compound, symmetry, theory, remark, result, experiment
zinc blende BP, -, LAK, without LO-TO splitting, highest optical phonon frequency at Γ 827 cm^-1, "highest zone-centre phonon = 794 cm⁻¹ (zinc blende, 300 K, Raman scattering)"
orthorhombic CuGeO3, No. 51, r2SCAN+D3, in its own antiferromagnetic order, magnetization M 0.0 μB/atom, -
magnetite (Fe3O4), Fd-3m, rVV10, without LO-TO splitting, highest optical phonon frequency at Γ 599 cm^-1, "highest zone-centre phonon = 670 cm⁻¹ (cubic spinel (above Verwey transition), single crystal, 150 K, polarized Raman scattering)"
monoclinic O2W, No. 14, DFT (r2SCAN), -, average volume per atom 11 Å^3/atom, volume = 11.09 Å³/atom (diffraction)
rock-salt SnTe, Fm-3m, PBE0, -, orientation-averaged shear modulus G 30.1 GPa; E (polycrystalline average) 73.4 GPa; aggregate Poisson's ratio 0.219; C11 126 GPa; C12 2.2 GPa; C13 2.2 GPa, "shear modulus = 19.7 GPa (ultrasonic pulse echo), Young's modulus = 51.2 GPa (ultrasonic pulse echo), Poisson's ratio = 0.3 (ultrasonic pulse echo), C11 = 109.3 GPa (298 K), C12 = 7.5 GPa (298 K)"
NbIr, P4/mmm, revPBE, -, C33 428 GPa; C44 129 GPa; C66 48.0 GPa, -
ilmenite BiNaO3, -, LAK, -, formation enthalpy -1.2 eV/atom, -
rutile NiF2, P42/mnm, PBE+D3, D3 may have made this false, unit-cell edge length a 4.687 angstrom; lattice constant c 3.087 angstrom, "a = 4.651, c = 3.084 Å (tetragonal)"
MoF5, C2/m, DFT (r2SCAN), -, unit-cell edge length a 9.584 angstrom; cell parameter along the b axis 14.262 angstrom; lattice constant c 5.150 angstrom; unit-cell angle β 96.48 degrees, "a = 9.65, b = 14.245, c = 5.31 Å (293 K, powder XRD, on the paper's own axes)"
CInTi2, No. 194, BLYP, -, formation enthalpy -0.6 eV/atom, -
cubic AgBiCl6Cs2, -, "HSE06, corrected for spin-orbit coupling", -, formation enthalpy -1.4 eV/atom, -
zinc blende InP, -, "PET-OMat (a learned potential that was trained on PBE), at its own relaxed structure and not DFT's", -, average volume per atom 26 Å^3/atom, volume = 25.41 Å³/atom (diffraction)